Calculated properties

compound, symmetry, case, theory, remark, result, measured
Rh₂Pd₃, R3̄m, -, TPSS, -, theoretical band gap 0.0 eV, -
NiMoO4, Cmcm, spins parallel, N12, -, volume 12 Å³ per atom, -
YFeZn5, P4/mmm, -, DFT-HSE06, not the ground state, energy of formation 0.0 eV per atom, -
Ag₂ZnGa₂S₅, Cm, ε_biax = -1.5% in the (001) plane, DFT-r2SCAN, -, volume 21 Å³ per atom, -
C4H6As10, P21/c, at 0.5 GPa, r2SCAN+D3(BJ), -, theoretical smallest direct gap 0.325 eV, -
MoSi₂, Cmcm, -, DFT-PBEsol, -, volume 13 Å³ per atom, MoSi2 (I4/mmm): volume 13.42 Å³/atom (diffraction)
SrVSbO6, P-1, P-1 order with 67% unlike pairs, DFT-r2SCAN, -, onset of strong absorption (10 per μm) 2.910 eV; reflectance at 589 nm 16.33 %; refractive index at 589 nm 2.357; extinction coefficient at 589 nm 0.007; refractive index at 193 nm 1.894, -
Cs4HfO4, C2/m, -, N12, doubtful: it includes the strain energy of another functional's geometry, energy of formation -1.6 eV per atom, -
Cu₄Ag₃Sn₃, P3m1, -, DFT-r2SCAN, -, energy of formation 0.2 eV per atom, -
rutile VO2, P42/mnm, "+1.5% uniaxial strain along [110], other dimensions held", MACE-MPA-0 (machine-learned potential), -, "energy relative to the unstrained cell 2.556 meV/atom; uniaxial stress, positive in tension 5.194 GPa", -
Cu2HgPbSe2Te2, C2, -, DFT-r2SCAN, -, energy of formation -0.2 eV per atom, -
Ti₂ZnN, R3̄m, uniaxial strain ∥ [11̄00]: +0.8%, DFT-r2SCAN, -, "density of states within about 0.2 eV of the Fermi level 0.590 states/eV per atom; mean Fermi velocity 3.130 10⁵ m/s; energy relative to the unstrained cell 0.553 meV/atom; uniaxial stress, positive in tension 1.867 GPa", -
SrLaSn₄, P2/m, -, DFT-r2SCAN, -, energy of formation -0.6 eV per atom, -
MoNi₅Al₄, P4/mmm, ε_biax = +1.5% in the (001) plane, DFT (LDA), -, density of states within about 0.2 eV of the Fermi level 0.625 states/eV per atom, -
CaInSn₄, Immm, -, MACE-MPA-0 (machine-learned potential), doubtful: it relaxed to a cell whose proportions differ from the given one's by over 8%, bulk modulus 36 GPa, -
KInSe2, R-3m, -, mBEEF, -, volume 28 Å³ per atom, KInSe2 (C2/c): volume 31.17 Å³/atom (diffraction)
Mg₂Pb₅S₅Se₂, Cm, -, DFT-r2SCAN, -, mean electron mass 0.27 electron masses, -
BaIrRh2In4, R-3m, -, optB88-vdW, -, density of states within about 0.2 eV of the Fermi level 0.524 states/eV per atom, -
Mg₄Cd₄S₇Se, P3m1, -, TASK, -, mean electron mass 0.29 electron masses, -
RuNi2Pt2Pd, P4/mmm, "+2% biaxial strain in the (001) plane, other dimensions held", DFT-PBEsol, -, mean distance to the nearest neighbour 2.645 Å; shortest distance from Ru to its first shell of neighbours 2.717 Å; longest distance from Ru to its first shell of neighbours 2.744 Å, -
CsCl-type VRu, -, at 4 GPa, DFT-HSE06, -, volume 13 Å³ per atom, VRu (Pm-3m) at ambient pressure: volume 13.37 Å³/atom (diffraction)
Cu2GeSTe2, Imm2, +0.75% shear strain between [100] and [010], DFT-HSE06, -, density of states within about 0.2 eV of the Fermi level 0.127 states/eV per atom; energy relative to the unstrained cell 0.081 meV/atom; shear stress 0.146 GPa, -
NaMnAs₂, I4/mmm, at 1.5 GPa, DFT-PBEsol, -, volume 19 Å³ per atom, -
C₂H₁₂Ga₂N₂, P2₁/c, at 1 GPa, r2SCAN+D4, -, volume 9 Å³ per atom, -
Mg₂SeTe, Cm, "ordered, space group Cm", MS2, doubtful: it includes the strain energy of another functional's geometry, energy relative to the P3m1 order -3.852 meV/atom, -
t-HfO₂, -, "+3% shear, axes [001] and [110]", DFT-HSE06, doubtful: two programs disagree under PBEsol, mean distance to the nearest neighbour 2.048 Å; shortest distance from O to its first shell of neighbours 2.048 Å; longest distance from O to its first shell of neighbours 2.056 Å, -
Lu3As2Se, P-3m1, -, vdW-DF-cx, -, theoretical band gap 0.0 eV, -
Pt₂FeNi₂Si₂, C2/m, FM configuration, DFT-PBEsol, -, lattice constant a 8.053 Å; lattice constant b 3.701 Å; lattice constant c 6.068 Å; density 11.95 g/cm³; mean distance to the nearest neighbour 2.358 Å, -
CuCN₂, P6₃/mmc, -, DFT-r2SCAN, -, volume 10 Å³ per atom, CuCN2 (Cmcm): volume 10.86 Å³/atom (diffraction)
W₄S₇Te, P3m1, -, GFN1-xTB (tight binding), -, lowest optical phonon at the zone centre (negative if imaginary) 16.00 cm⁻¹, -
In₄GaB₂P₇, Imm2, "+3% (010) biaxial strain, out-of-plane dimension fixed", DFT-HSE06, -, onset of strong absorption (10 per μm) 2.556 eV; reflectance at 589 nm 32.35 %; refractive index at 589 nm 3.628; extinction coefficient at 589 nm 0.178; refractive index at 193 nm 1.759; extinction coefficient at 193 nm 2.780, -
V₃Ga, P6₃/mmc, -, DFT-r2SCAN, -, theoretical band gap 0.0 eV, "V3Ga (Pm-3n): band gap 0 eV (a metal, no gap)"